Simulation summary

## γ′-tetrairon nitride (Pm$\bar{3}$m, no. 221)
GGA-PBE results
a: 3.788 Å
experiment: a = 3.8 Å (γ' (cubic))

## SrFe12O19 (P63/mmc)
HSE06+D3 results
remark: D3 may have made this false
calculated electronic band gap: 2.64 eV
experiment: smallest direct gap = 1.7 eV

## cubic indium phosphide (F$\bar{4}$3m, no. 216)
SCAN results
atomic volume: 25.6 Å^3/atom
experiment: volume = 25.03 Å³/atom (diffraction)

## mullite-type Mn$_{2}$BiO$_{5}$
HSE06 results
second-order elastic constant C$_{33}$: 288 GPa
second-order elastic constant C$_{44}$: 81.4 GPa
second-order elastic constant C$_{66}$: 71.5 GPa